Simulation summary

In experiments on unstrained Si (4-layer polytype, P63/mmc), the highest zone-centre phonon is 516 cm⁻¹ (powder, Raman at room temperature). According to SCC-DFTB (tight binding), hexagonal diamond Si (space group P63/mmc) (+1.5% biaxial strain in the (0001) plane, other dimensions held) (remark: without LO-TO splitting) has a highest phonon wavenumber at q = 0 (without LO–TO splitting) of 500 1/cm.
According to PBEsol, Sc3FeO (space group Pm-3m) (remark: without LO-TO splitting) has a highest phonon wavenumber at q = 0 (without LO–TO splitting) of 494 1/cm.
According to PBEsol, AcHgO$_{6}$I (space group P312) (under biaxial strain of -3% in the (0001) plane) (remark: without LO-TO splitting) has a highest phonon wavenumber at q = 0 (without LO–TO splitting) of 701 1/cm.
According to PET-MAD-S 1.6 (machine-learned potential), Cu$_{2}$SnSSe$_{2}$ (space group Cmc2$_{1}$) (remark: without LO-TO splitting) has a highest phonon wavenumber at q = 0 (without LO–TO splitting) of 278 1/cm.
According to MEAM (force field), PdCo$_{8}$ (space group I4/mmm) (remark: without LO-TO splitting) has a highest phonon wavenumber at q = 0 (without LO–TO splitting) of 310 1/cm.
According to r2SCAN, ScAlCO (space group P63mc) (+1.6% uniaxial strain along [1-100]) (remark: without LO-TO splitting) has a highest phonon wavenumber at q = 0 (without LO–TO splitting) of 828 1/cm.
According to HISS, HgSnSe (space group P3m1) (remark: without LO-TO splitting) has a highest phonon wavenumber at q = 0 (without LO–TO splitting) of 157 1/cm.
According to PBEsol, Zr$_{3}$SiSe (space group Cmcm) ((001) biaxial strain, ε$_{∥}$ = +2.4%, ε$_{⊥}$ = 0) (remark: without LO-TO splitting) has a highest phonon wavenumber at q = 0 (without LO–TO splitting) of 333 1/cm.